Calculated properties

barium manganese arsenide (BaMn₂As₂) in I4/mmm, +1% (110) biaxial strain
functional: PBEsol
N(E) within ~0.2 eV of EF: 0.201 states/eV per atom
maximum atom-resolved spin moment: 3.114 μB
E_strained − E_unstrained: 1.377 meV/atom
avg. in-plane stress (+ = tension): 1.063 GPa
expt.: unstrained BaMn2As2 (ThCr2Si2 type, I4/mmm): ordered moment 3.9 μB (for Mn)

rutile FeF2 in P42/mnm, +2% biaxial strain in the (001) plane
functional: WC
magnetic moment per atom: 0.00 μ_B/atom
expt.: FeF2 (amorphous): saturation moment per atom 1.3 μB (film, approximate; saturated at high field, below 21 K, magnetization)